Simulation summary

Formula	Space group	System	experiment	Functional	Remark	Result
Li2SiZn	P63/mmc, no. 194	-	-	DFT-r2SCAN	-	shear modulus 46 GPa; Young's modulus 105 GPa
Au2CuHf2	I4/mmm, no. 139	-	-	DFT-r2SCAN	-	shear modulus 59 GPa; Young's modulus 156 GPa
Sc13Ru7IrPt6Si	P1	(103) surface	-	DFT-r2SCAN	-	surface energy 1.91 J/m2
Hf5N2	C2/c	-	-	DFT-r2SCAN	-	density 13.26 g/cm³; energy above competing phases 24 meV/atom; cohesive energy 7.07 eV/atom; states at Fermi level 0.56 per eV per atom
B2Mg3N4	Ccce, no. 68	-	-	DFT-HSE06	-	computed band gap 3.86 eV
(0 1 0) Bi8InO48RhSc6Sr16 surface	P-1, no. 2	-	-	DFT-r2SCAN	may be polar	surface energy 1.24 J/m2
InNiSb	F-43m, no. 216	-	-	DFT-r2SCAN	-	volume 20.1 Å³/atom
Sc3SiTe2	C2/m	-	-	RPBE	-	adsorption energy of N by RPBE -0.79 eV
CaGaSe4Y	Pnma, no. 62	-	-	DFT-HSE06	-	computed band gap 2.74 eV
Mg4O48P16TiV3	P-1, no. 2	-	-	r²SCAN+U	the magnetic order is undecided	magnetic moment 0.15 μB/atom
HfLa2O12Ta2Zr	Pc, no. 7	-	-	DFT-r2SCAN	-	shear modulus 83 GPa; Young's modulus 213 GPa
Cu3Al	Pmmn	(021) surface	-	r²SCAN+rVV10	-	work function 4.77 eV
Sr3SiO5 (strontium oxyorthosilicate)	I4/mcm, no. 140	neutral O vacancy defect (Vac_O)	-	DFT-r2SCAN	-	change of the net moment by a vacancy 0.00 μB
In2S2Te	R-3m, no. 166	-	-	DFT-r2SCAN	-	density 5.36 g/cm³; energy above competing phases 116 meV/atom; cohesive energy 3.14 eV/atom; states at Fermi level 0.19 per eV per atom
(2 1 1) O3TaTl surface	Pm-3m, no. 221	-	-	r²SCAN+rVV10	-	ionization potential 5.44 eV
N5Sc4Zr	I4/m, no. 87	-	-	r²SCAN+rVV10	-	volume 11.4 Å³/atom
N4SnTiZn2	Pmn21, no. 31	-	-	DFT-r2SCAN	-	shear modulus 66 GPa; Young's modulus 175 GPa
CuRbS2Zn	I-4m2, no. 119	-	-	r²SCAN+rVV10	-	magnetic moment 0.00 μB/atom
RbGeCl3	Pna21	-	RbGeCl3 (P21/m): optical gap 3.9 eV (powder, UV-visible absorption edge)	DFT-HSE06	-	computed band gap 3.27 eV
Nb2GeC MAX phase	P63/mmc	(10-10) surface	-	r²SCAN+rVV10	-	surface energy 2.21 J/m2
half-Heusler CuMgSb	-	-	-	DFT-r2SCAN	-	bulk modulus 75 GPa
Ag24AlF48GdRh6	P-1, no. 2	-	-	DFT-r2SCAN	-	bulk modulus 64 GPa
(1 1 0) cubic Laves phase Cr2Hf surface	-	-	-	DFT-r2SCAN	-	surface energy 2.20 J/m2
(1 1 0) HoO8TlW2 surface	C2/c, no. 15	-	-	DFT-r2SCAN	-	surface energy 0.70 J/m2
AuBr32Cl16Sr16Tl15	Cm, no. 8	-	-	r²SCAN+rVV10	-	formation energy -1.93 eV/atom
NbO4V	P21/c, no. 14	-	-	r²SCAN+U	-	bulk modulus 219 GPa
Bi3Ni2CoO8	Pmc21	(011) surface	-	DFT-r2SCAN	may be polar	surface energy 0.59 J/m2
ReTa	Pm-3m, no. 221	-	-	r²SCAN+rVV10	-	density 18.98 g/cm³; cohesive energy 8.68 eV/atom; states at Fermi level 0.207 per eV per atom
ScV2O4	P31	-	-	DFT-r2SCAN	the magnetic order is undecided	largest atomic moment 2.04 μB; magnetisation 0.15 T; lead of parallel spins over the best other order -125 meV per magnetic atom
Sc6Nb21C26	Fm-3m	-	-	DFT (LDA)	-	formation energy -0.70 eV/atom
F9K5O6Ti4	P-3m1, no. 164	-	-	DFT-HSE06	-	volume 13.3 Å³/atom
(1 0 4) CoFeMn surface	P21/m, no. 11	-	-	DFT-r2SCAN	-	work function 3.70 eV